First-principles data

Calculations on A15 V3Ge (Pm-3n) (-1% uniaxial strain along [001]) with r2SCAN yield a V/N of 13.2 A^3/atom. Measurements on unstrained V3Ge (Pm-3n) find a volume of 13.48 Å³/atom (diffraction).

Calculations on ordered YHf0.75Zr0.25P (C2/m, no. 12) with HISS yield a computed E_gap of 0.00 eV.